Simulation summary

(102)-oriented HgBeTe2 surface (space group I-42d); the study of adsorption in HSE06 (starting from r2SCAN's structures); adsorption energy of H by HSE06: 1.40 eV
CaBe2N2 (space group P-3m1); DFT-r2SCAN; shear modulus: 147 GPa; Young's modulus: 339 GPa
rhombohedral As$_{4}$Se$_{2}$S (space group #166); r2SCAN+D4; bulk modulus: 34 GPa
orthorhombic CeNi$_{2}$GeN (space group #63); DFT-r2SCAN; density: 8.30 g/cm³; energy above competing phases: -14 meV/atom; cohesive energy: 5.24 eV/atom; states at Fermi level: 0.47 per eV per atom
defect chalcopyrite ZnIn$_{2}$Te$_{4}$, (101) facet; DFT-r2SCAN; surface energy: 0.35 J/m²
monoclinic Ag$_{8}$Hg$_{4}$Ge$_{3}$TaTe$_{8}$S$_{8}$ (space group #5); r2SCAN+rVV10; energy of formation: -0.19 eV per atom
α-Zr (space group #194); r2SCAN+rVV10; volume: 23.3 Å³ per atom [experiment: volume = 23.28 Å³/atom (diffraction)]
monoclinic Ge$_{2}$AsTe$_{6}$ (space group #15), Cl interstitial; r2SCAN+rVV10 (remark: with one Te atom pushed out of its site, with the framework broken); binding energy of one added Cl atom: 1.01 eV
tetragonal Bi$_{4}$Ti$_{3}$O$_{12}$; G0W0@r2SCAN; calculated band gap by G0W0: 2.75 eV [experiment: Bi4Ti3O12 (phase not stated): band gap = 3.1 eV]
orthorhombic Ca$_{5}$Zn$_{6}$ intermetallic (space group #65); DFT-r2SCAN; volume: 24.9 Å³ per atom
monoclinic ScIn$_{7}$N$_{8}$ (scandium indium nitride) (space group #8); G0W0 with spin-orbit coupling; calculated band gap: 1.20 eV
cubic Ga$_{7}$AlAs$_{8}$ (gallium aluminum arsenide) (space group #216), substitutional Pb impurity at the As site; the study of a defect (r2SCAN, against HSE06's band edges); defect's formation energy in mid-gap, under the growth that favours it: 1.45 eV; defect's formation energy in mid-gap on its cheapest site, under the growth that favours it: 1.45 eV
orthorhombic Ti$_{3}$ZnN (titanium zinc nitride) (space group #63), (010) facet, slab: large; RPBE; adsorption energy of CO by RPBE: -3.009 eV
Nb3Mo3Al2 (space group R32), (11-23) surface; DFT-r2SCAN; surface energy: 2.54 J/m²
tetragonal Ba$_{2}$InO$_{3}$Br (space group #129); DFT-r2SCAN; density: 6.06 g/cm³; energy above competing phases: -23 meV/atom; cohesive energy: 4.82 eV/atom
orthorhombic BaSiN$_{2}$ (space group #64); G0W0@r2SCAN (with r2SCAN's spin-orbit coupling added); calculated excess of the least direct gap over the band gap by G0W0 with spin-orbit coupling: 0.14 eV
monoclinic NdBiO$_{4}$ (neodymium bismuth oxide) (space group #15); DFT-r2SCAN; bulk modulus: 132 GPa
orthorhombic Cs$_{2}$(NO$_{2}$)(NO$_{3}$) (space group #46); r2SCAN+rVV10; shear modulus: 10 GPa; Young's modulus: 26 GPa
monoclinic Ba$_{2}$GaSnN (barium gallium tin nitride) (space group #11); DFT-HSE06; calculated band gap: 0.11 eV
tetragonal ZnSb$_{2}$ (zinc antimonide) (space group #96); DFT-HSE06; calculated band gap: 1.36 eV
TiAg20Au15 (space group Pmm2); DFT-PBEsol; volume: 16.8 Å³ per atom
rhombohedral Ba$_{2}$Mg$_{17}$ intermetallic (space group #166), (10-11) facet; r2SCAN+rVV10; work function: 3.24 eV
cubic V$_{7}$Ge (vanadium germanide) (space group #229); DFT-r2SCAN; net moment: 0.00 μB per atom
tetragonal CoNbO$_{4}$ (cobalt niobium oxide) (space group #109); DFT-r2SCAN; shear modulus: 111 GPa; Young's modulus: 288 GPa